Calculated properties

DFT-HSE06 gives FeCrTeO₆ [P4₂nm] an electronic permittivity of 4.78, a refractive index of 2.19, a birefringence of 0.161, a reflectance below the gap of 0.139 and an electronic polarisability of 12.7 Å³ per formula unit.

DFT-HSE06 gives NiSc₇Cl₁₂ [R-3] an electronic permittivity of 5.31, a refractive index of 2.30, a birefringence of 0.254, a reflectance below the gap of 0.156 and an electronic polarisability of 64.9 Å³ per formula unit.

r2SCAN+U and HSE06 predicts that KFe(SO₄)₂ [C2/m] has an electronic permittivity of 2.72, an ionic permittivity of 5.24, a refractive index of 1.65, a birefringence of 0.108, a reflectance below the gap of 0.060 and an electronic polarisability of 14.4 Å³ per formula unit. Experimentally, it has a refractive index of 1.684 (yavapaiite, at 589 nm, middle principal value).

DFT-HSE06 predicts that β-V2O5 [P21/m] has an electronic permittivity of 5.39, a refractive index of 2.32, a birefringence of 0.461, a reflectance below the gap of 0.158 and an electronic polarisability of 11.1 Å³ per formula unit. Experiment gives V2O5 (Pmmn) an electronic permittivity of 4 and a refractive index of 2.42.

r2SCAN+U+rVV10 and HSE06 predicts that CoSeO₄·5H₂O [P-1] has an electronic permittivity of 2.45, an ionic permittivity of 2.93, a refractive index of 1.56, a birefringence of 0.025, a reflectance below the gap of 0.049 and an electronic polarisability of 14.4 Å³ per formula unit.

DFT-HSE06 predicts that sulvanite Cu3NbS4 [P-43m] has an electronic permittivity of 5.49, a refractive index of 2.34, a birefringence of 0.000, a reflectance below the gap of 0.161 and an electronic polarisability of 23.6 Å³ per formula unit.

DFT-r2SCAN predicts that Na₂Mg(SeO₄)₂·2H₂O [P-1] has an electronic permittivity of 2.55, an ionic permittivity of 4.35, a refractive index of 1.60, a birefringence of 0.045, a reflectance below the gap of 0.053 and an electronic polarisability of 16.7 Å³ per formula unit.

DFT-r2SCAN gives Sr₄Mg₃F₁₄ [P-62m] an electronic permittivity of 2.17, an ionic permittivity of 7.83, a refractive index of 1.47, a birefringence of 0.009, a reflectance below the gap of 0.036 and an electronic polarisability of 18.5 Å³ per formula unit.

DFT-r2SCAN gives Sc₃Al₃C₂O₅ [P6₃/mmc] an electronic permittivity of 6.19, an ionic permittivity of 13.4, a refractive index of 2.49, a birefringence of 0.342, a reflectance below the gap of 0.182 and an electronic polarisability of 21.9 Å³ per formula unit.

PBEsol+U gives RuO2 [P21/c] an electronic permittivity of 24.3, an ionic permittivity of 7.66, a refractive index of 4.93, a birefringence of 0.863, a reflectance below the gap of 0.439 and an electronic polarisability of 6.45 Å³ per formula unit.

DFT-HSE06 predicts that YBO₂Te [Cmc2₁] has an electronic permittivity of 4.43, a refractive index of 2.10, a birefringence of 0.490, a reflectance below the gap of 0.127 and an electronic polarisability of 13.5 Å³ per formula unit.

DFT-HSE06 gives Y₂(CN₂)₃ [R-3c] an electronic permittivity of 3.35, a refractive index of 1.83, a birefringence of 0.509, a reflectance below the gap of 0.086 and an electronic polarisability of 18.8 Å³ per formula unit.

DFT-HSE06 predicts that LaMoO₄F [C2/m] has an electronic permittivity of 2.89, a refractive index of 1.70, a birefringence of 0.061, a reflectance below the gap of 0.067 and an electronic polarisability of 12.0 Å³ per formula unit.

DFT-HSE06 predicts that Gd₃CuO₆ [P-1] has an electronic permittivity of 4.71, a refractive index of 2.17, a birefringence of 0.371, a reflectance below the gap of 0.136 and an electronic polarisability of 17.6 Å³ per formula unit.

DFT-HSE06 gives MnCrO4 [Cmcm] an electronic permittivity of 5.13, a refractive index of 2.26, a birefringence of 0.275, a reflectance below the gap of 0.150 and an electronic polarisability of 10.5 Å³ per formula unit.

DFT-r2SCAN gives NaReO₄ [I4₁/a] an electronic permittivity of 2.93, an ionic permittivity of 4.17, a refractive index of 1.71, a birefringence of 0.068, a reflectance below the gap of 0.069 and an electronic polarisability of 7.73 Å³ per formula unit.

DFT-HSE06 predicts that Ca₂MnSbO₆ [P-1] has an electronic permittivity of 4.17, a refractive index of 2.04, a birefringence of 0.100, a reflectance below the gap of 0.117 and an electronic polarisability of 14.4 Å³ per formula unit.

DFT-r2SCAN gives LaSi3N5 [P212121] an electronic permittivity of 4.98, an ionic permittivity of 9.49, a refractive index of 2.23, a birefringence of 0.014, a reflectance below the gap of 0.145 and an electronic polarisability of 14.5 Å³ per formula unit.

DFT-r2SCAN predicts that monoclinic Sm₂Mo₃O₁₂ has an electronic permittivity of 4.00, an ionic permittivity of 7.47, a refractive index of 2.00, a birefringence of 0.051, a reflectance below the gap of 0.111 and an electronic polarisability of 28.4 Å³ per formula unit.

DFT-r2SCAN gives Sc2WO6 [P321] an electronic permittivity of 4.89, an ionic permittivity of 23.0, a refractive index of 2.21, a birefringence of 0.086, a reflectance below the gap of 0.142 and an electronic polarisability of 14.2 Å³ per formula unit.

DFT-HSE06 gives Ag₂PdF₅ [Immm] an electronic permittivity of 3.71, a refractive index of 1.93, a birefringence of 0.426, a reflectance below the gap of 0.100 and an electronic polarisability of 12.8 Å³ per formula unit.

r2SCAN+U and HSE06 predicts that MgCrO(PO4) [C2/c] (remark: has imaginary modes) has an electronic permittivity of 3.18, a refractive index of 1.78, a birefringence of 0.151, a reflectance below the gap of 0.079, an electronic polarisability of 8.97 Å³ per formula unit and a highest polar longitudinal frequency of 1149 cm-1.

r2SCAN and r2SCAN+rVV10 predicts that TlSrPS4 [Pnma] has an electronic permittivity of 5.07, a refractive index of 2.25, a birefringence of 0.111, a reflectance below the gap of 0.148, an electronic polarisability of 24.3 Å³ per formula unit and a highest polar longitudinal frequency of 590 cm-1.

DFT-HSE06 gives GdZnAsO [P4/nmm] an electronic permittivity of 8.59, a refractive index of 2.93, a birefringence of 0.412, a reflectance below the gap of 0.241 and an electronic polarisability of 12.0 Å³ per formula unit.

r2SCAN and r2SCAN+rVV10 predicts that TeO₂ [P-1] has an electronic permittivity of 4.88, an ionic permittivity of 16.9, a refractive index of 2.21, a birefringence of 0.400, a reflectance below the gap of 0.142 and an electronic polarisability of 6.07 Å³ per formula unit. Experiment gives TeO2 (alpha, tetragonal paratellurite, P41212) an electronic permittivity of 5.38 (single crystal, along c, 300 K, FT-IR reflectance). Experiment gives TeO2 (phase not stated) a refractive index of 2.26 (at 633 nm, circularly polarised light). Experiment gives TeO2 (tellurite, Pbca) a size of the birefringence of 0.35 (single crystal, at 671 nm).

DFT-r2SCAN gives SrGaO(BO₃) [Pccn] an electronic permittivity of 2.73, an ionic permittivity of 4.75, a refractive index of 1.65, a birefringence of 0.077, a reflectance below the gap of 0.060 and an electronic polarisability of 8.68 Å³ per formula unit.

DFT-HSE06 predicts that YGaO₃ [P6₃/mmc] has an electronic permittivity of 3.70, a refractive index of 1.92, a birefringence of 0.015, a reflectance below the gap of 0.100 and an electronic polarisability of 6.99 Å³ per formula unit.

DFT-r2SCAN predicts that Ca3GeO4Cl2 [Pnma] has an electronic permittivity of 3.04, a refractive index of 1.74, a birefringence of 0.009, a reflectance below the gap of 0.073, an electronic polarisability of 16.6 Å³ per formula unit and a highest polar longitudinal frequency of 786 cm-1.

DFT-HSE06 gives RbLiZn₂O₃ [P4₂/mnm] an electronic permittivity of 3.33, a refractive index of 1.82, a birefringence of 0.009, a reflectance below the gap of 0.085 and an electronic polarisability of 9.47 Å³ per formula unit.

DFT-HSE06 predicts that Sr2NbVO6 [C2/m] has an electronic permittivity of 4.97, a refractive index of 2.23, a birefringence of 0.026, a reflectance below the gap of 0.145 and an electronic polarisability of 16.9 Å³ per formula unit.

DFT-r2SCAN gives K₃Sn(HF₂)F₆ [C2/c] (remark: has imaginary modes) an electronic permittivity of 1.91, a refractive index of 1.38, a birefringence of 0.018, a reflectance below the gap of 0.026, an electronic polarisability of 11.6 Å³ per formula unit and a highest polar longitudinal frequency of 1698 cm-1.

DFT-r2SCAN predicts that Y₂Pt₂O₇ [Fd-3m] has an electronic permittivity of 6.37, an ionic permittivity of 7.82, a refractive index of 2.52, a birefringence of 0.000, a reflectance below the gap of 0.187 and an electronic polarisability of 20.2 Å³ per formula unit.